{"compound": "bixbyite gadolinium oxide", "method": "GGA-PBE", "lattice parameter a [angstrom]": 10.858, "measured": "a = 10.813 Å"}
{"compound": "lithium zinc phosphide (LiZnP)", "space_group": "F-43m", "method": "optB86b-vdW", "lattice parameter a [angstrom]": 5.716, "measured": "a = 5.756 Å (powder)"}